Crystal; Symmetry; Method; Result; experimental value
K2SrTiO4; Pmn21, no. 31; r2SCAN; effective mass of electrons 0.65 m_e; -
RbBrF6; R-3, no. 148; r2SCAN; effective mass of electrons 7.80 m_e; -
SrPdSb; P-6m2, no. 187; r2SCAN+rVV10; "avg. Bader charge (Sr) 1.44 e; avg. Bader charge (Pd) -0.82 e; avg. Bader charge (Sb) -0.62 e"; -
Cs3Na2VF9; C2/m, no. 12; HSE06; calculated smallest direct band-gap energy Eg,dir 3.37 eV; -
HfRhIrIn; I-4m2; r2SCAN; "lightness in the CIE L*a*b* color space 75; colour parameter a* 3; b* 3; C* (CIELAB color) 4"; -
rhombohedral CuTi2S4; -; r2SCAN; "fractional change in magnetic moment per fractional change in volume 1.33; bulk modulus 98.6 GPa"; -
Tl2ThSnS4; P2/m, no. 10; HSE06; calculated VBM–CBM gap 1.35 eV; -
ZnInON; Pmc21, no. 26; r2SCAN; cell volume per atom 13.7 Å³/atom; -
Sc2MgAu4In; R-3m, no. 166; r2SCAN; "Sc 3d PDOS at EF (states/eV/Sc atom) 0.87; Au 5d PDOS at EF (states/eV/Au atom) 0.075; In 5s PDOS at EF (states/eV/In atom) 0.028; In 5p PDOS at EF (states/eV/In atom) 0.41"; -
SrCo2SbF8; P-1; r2SCAN+U; "average Bader volume per Sr atom 15.8 Å^3; average Bader volume per Co atom 12.2 Å^3; average Bader volume per Sb atom 15.0 Å^3; average Bader volume per F atom 13.8 Å^3"; -
PdRhGeO6; P42nm, no. 102; r2SCAN; "rhodium electric field gradient (Vzz) -11.2 ×10²¹ V/m²; electric field gradient asymmetry η at the rhodium nucleus 0.26; germanium electric field gradient (Vzz) 3.38 ×10²¹ V/m²; electric field gradient asymmetry η at the germanium nucleus 0.39; modulus of the germanium nuclear quadrupole coupling e²Qq/h 16.0 MHz; maximum germanium nuclear quadrupole resonance (NQR) frequency 2.64 MHz"; -
BaIn2Se4; I422, no. 97; r2SCAN+rVV10 shifted to the HSE06 gap; "n(E ⊥ c) at 589 nm 2.55; refractive index for 589 nm light polarised parallel to the c-axis 2.79"; -
orthorhombic La2CuO4; -; HSE06; calculated VBM–CBM gap 3.26 eV; -
YMoN3; P21/m, no. 11; r2SCAN; formation energy -1.06 eV/atom; -
Hf3Ir5B2; P4/mbm, no. 127; r2SCAN; cell volume per atom 14.4 Å³/atom; volume = 14.25 Å³/atom (diffraction)
ZnNi4O5; Immm, no. 71; r2SCAN+U; "C44 92.0 GPa; C55 110 GPa; C66 92.3 GPa"; -